Calculated properties

wolframite-type gallium orthoniobate / r²SCAN+D3(BJ)-ATM / average volume per atom: 10.5 Å3/atom; vs experimental value: GaNbO4 (C2): volume = 12.59 Å³/atom (diffraction)
rhombohedral Al3Bi4Cd4GaTe4 [R3m] / PBEsol / average volume per atom: 32.8 Å3/atom
tetragonal Mn8Si [I4/mmm] / r²SCAN / average volume per atom: 10.6 Å3/atom
Fr4HgP2 [C2/m] / PET-MAD-S 1.6 (machine-learned potential) / average volume per atom: 45.1 Å3/atom
trigonal AlGe2Nd [P-3m1] / PBEsol / average volume per atom: 21.4 Å3/atom
ScPd6Bi [P4/mmm] / PBEsol / average volume per atom: 16.0 Å3/atom
tetragonal Al2TiV [I4/mmm] / PET-OMat-S (machine-learned potential) / average volume per atom: 15.2 Å3/atom
MnTiO3 [Pnma] / rigid-ion Morse (force field) (remark: not the ground state) / average volume per atom: 10.6 Å3/atom; vs experimental value: MnTiO3 (R-3): volume = 10.89 Å³/atom (diffraction)
orthorhombic Ag2KO4Rb [Amm2] / optPBE-vdW / average volume per atom: 20.5 Å3/atom
orthorhombic AgAl3 [Pmmn] / MACE-MPA-0 (machine-learned potential) / average volume per atom: 16.6 Å3/atom
triclinic ClFO3Te2 [P1] / rev-vdW-DF2 / average volume per atom: 17.6 Å3/atom
monoclinic AsGa5NSb3 [Cm] / SevenNet-0 (machine-learned potential) / average volume per atom: 24.6 Å3/atom
orthorhombic Hf2Zn3 [Cmcm] / PBEsol / average volume per atom: 16.8 Å3/atom
orthorhombic AlGaGe2Mn2 [Imma] / PET-OMat-S (machine-learned potential) / average volume per atom: 15.0 Å3/atom
orthorhombic Al4BaCaSe4Te4 [C222] / r²SCAN / average volume per atom: 31.1 Å3/atom
hexagonal AgPdZr [P63/mmc] / r²SCAN / average volume per atom: 18.1 Å3/atom